Calculated properties

Formula  Symmetry  Method  Remark  Result  experiment
KGdAc2O4I2  P4/mmm, no. 123  r2SCAN+rVV10  the magnetic order is undecided  maximum local moment m_max 6.92 μB; Js 0.34 T; energy of the lowest non-ferromagnetic order relative to the ferromagnetic state 0.0 meV per magnetic atom  -
MnFeAl2  I4/mmm, no. 139  r2SCAN  -  maximum local moment m_max 3.24 μB; Js 0.00 T; modulus of the electron spin polarization P(EF) 0.00 %; energy of the lowest non-ferromagnetic order relative to the ferromagnetic state -30 meV per magnetic atom  MnFeAl2 (alloy, Pm-3m): saturation moment per atom 0.4725 μB (5 K, vibrating sample magnetometry)
Sn3Ta7O20  Cc  r2SCAN  the magnetic order is undecided  maximum local moment m_max 0.19 μB; Js 0.03 T; modulus of the electron spin polarization P(EF) 49 %  -
Ba4CaSi2Sb  I4/mcm  r2SCAN  the magnetic order is undecided  maximum local moment m_max 0.05 μB; Js 0.03 T; modulus of the electron spin polarization P(EF) 51 %  -
CoNi6N  R-3, no. 148  r2SCAN  -  maximum local moment m_max 2.12 μB; Js 0.00 T; modulus of the electron spin polarization P(EF) 0.00 %; energy of the lowest non-ferromagnetic order relative to the ferromagnetic state -18 meV per magnetic atom  -
NiTi(PO4)2  Pnnm, no. 58  r2SCAN+U  the magnetic order is undecided  maximum local moment m_max 1.70 μB; Js 0.00 T; energy of the lowest non-ferromagnetic order relative to the ferromagnetic state -6 meV per magnetic atom  -
Ni2Cr3O12  P2_1/c, no. 14  r2SCAN  -  maximum local moment m_max 1.57 μB; Js 0.00 T; energy of the lowest non-ferromagnetic order relative to the ferromagnetic state -3 meV per magnetic atom  -
Ni3GeV4O16  P-1  r2SCAN+U  the magnetic order is undecided  maximum local moment m_max 1.68 μB; Js 0.17 T; energy of the lowest non-ferromagnetic order relative to the ferromagnetic state -1 meV per magnetic atom  -